First-principles data

Within RPBE, pyrochlore La2Hf2O7 (space group Fd-3m) is found to have a formation energy of -3.36 eV/atom.

orthorhombic perovskite NdGaO3 was studied in revPBE (remark: the highest of several in any direction), where its LO phonon at Γ equals 583 cm⁻¹.

Experimentally, Cs2HfF6 (P-3m1) has a volume of 19.65 Å³/atom (diffraction). trigonal Cs2HfF6 (space group P-3m1) was studied in HSE06 hybrid DFT, where its volume equals 20.5 Å³/atom.

Experiment gives Ta4AlC3 (P63/mmc) a highest zone-centre phonon of 685 cm⁻¹ (α, highest Raman-active mode, E1g, Raman spectroscopy). Ta4AlC3 MAX phase was studied in HSE06 hybrid DFT (remark: without LO-TO splitting), where its highest zone-center phonon frequency equals 732 cm-1.

In experiments on ScIr (Pm-3m), the volume is 16.48 Å³/atom (diffraction). B2 ScIr (space group Pm-3m) was studied in r2SCAN meta-GGA, where its volume equals 16.6 Å³/atom.

Within DFT-LDA, C16 Zr2Ni (space group I4/mcm) is found to have a net magnetic moment of 0.00 μB/atom.

As measured, BiSeI (Pnma) has a formation enthalpy of -103 kJ/mol (at 298 K, by electromotive force measurements). Within HSEsol, BiSeI (space group Pnma) is found to have a formation energy of -0.46 eV/atom.

In the lab, Be (P63/mmc) shows a C33 of 336.4 GPa (hcp, single crystal), a C44 of 162.5 GPa (single crystal, 298 K, adiabatic) and a C66 of 135.3 GPa (hexagonal). Within r2SCAN+rVV10, hexagonal Be (space group P6_3/mmc) is found to have an elastic constant C33 of 402 GPa, an elastic constant C44 of 174 GPa and an elastic constant C66 of 152 GPa.

In the lab, TeCl4 (C2/c) shows a volume of 29.59 Å³/atom (173 K, diffraction). Within GGA-PBEsol, monoclinic TeCl4 (space group C2/c) is found to have a volume of 33.2 Å³/atom.

In experiments on SiSe2 (Ibam), the formation enthalpy is -180 kJ/mol (298 K, thermochemical tables). orthorhombic SiSe2 was studied in r2SCAN+rVV10, where its formation energy equals -0.49 eV/atom.

Experimentally, NaCrSi2O6 (C2/c) has a = 9.567, b = 8.695, c = 5.263 Å (10 K, neutron powder diffraction, on the paper's own axes). kosmochlor (NaCrSi2O6) was studied in r2SCAN+D3, where its lattice constant a equals 9.551 Å, its lattice constant b equals 8.674 Å, its lattice constant c equals 5.258 Å and its cell angle β equals 107.56 degrees.

In experiments on Nd3Ni13B2 (P6/mmm), the Debye temperature is 285.9 K (from data over 0.3-300 K). Nd3Ni13B2 (space group P6/mmm) was studied in revPBE, where its longitudinal speed of sound equals 5.23 km/s, its transverse speed of sound equals 2.83 km/s and its Debye temperature equals 393 K.

monoclinic BaIn2O4 (space group P2_1/c) was studied in r2SCAN+rVV10, where its cohesive energy equals 4.92 eV per atom.

Measurements on V2CAs (P63/mmc) find a = 3.11, c = 11.3 Å (MAX phase). hexagonal V2CAs (space group P6_3/mmc) was studied in DFT-LDA, where its lattice constant a equals 3.049 Å and its lattice constant c equals 11.188 Å.

In experiments on KFeO2 (Pbca), the formation enthalpy is -691 kJ/mol, or -1.79 eV/atom (298 K, thermochemical tables). Within r2SCAN+U, orthorhombic KFeO2 (space group Pbca) is found to have a formation energy of -1.80 eV/atom.

In experiments on CoSi2 (Fm-3m), the volume is 12.87 Å³/atom (diffraction). CaF2-type CoSi2 was studied in optB86b-vdW, where its volume equals 12.7 Å³/atom.

Within RPBE, hexagonal Mn3Ge (space group P63/mmc) is found to have a volume of 12.6 Å³/atom.

When IrAs2 (P21/c) is measured, the volume is 17.34 Å³/atom (diffraction). Within rev-vdW-DF2, iridarsenite (IrAs2) (space group P2_1/c) is found to have a volume of 17.8 Å³/atom.

Experiment gives MgV2O6 (C2/m) a = 9.28, b = 3.501, c = 6.731 Å (powder, X-ray diffraction, on the paper's own axes). brannerite-type MgV2O6 was studied in MS2, where its lattice constant a equals 9.297 Å, its lattice constant b equals 3.454 Å, its lattice constant c equals 6.746 Å and its cell angle β equals 112.07 degrees.

When KSi2P3 (C2/c) is measured, the volume is 22.44 Å³/atom (296 K, diffraction). KSi2P3 (space group C2/c) was studied in HSE06+D3, where its volume equals 21.5 Å³/atom.

Measurements on ZnSnP2 (I-42d) find a static permittivity of 10 (chalcopyrite, 300 K). Within r2SCAN+D3, ordered chalcopyrite ZnSnP2 is found to have a static dielectric constant of 12.6.

As measured, HoPO4 (I41/amd) has a = 6.901, c = 6.031 Å (zircon). xenotime HoPO4 was studied in HSE06 hybrid DFT, where its lattice constant a equals 6.882 Å and its lattice constant c equals 5.983 Å.

Experimentally, NaCl (Fm-3m) has a cohesive energy of 3.2 eV per atom (rock-salt, relative to neutral atoms, per NaCl formula unit). NaCl (on the r2SCAN structure) was studied in AFQMC, where its cohesive energy equals 3.38 eV per atom.

In experiments on FeGa3 (P42/mnm), the formation enthalpy is -99.2 kJ/mol (powder, 298 K, direct synthesis calorimetry). tetragonal FeGa3 (space group P4_2/mnm) was studied in RPBE, where its formation energy equals -0.20 eV/atom.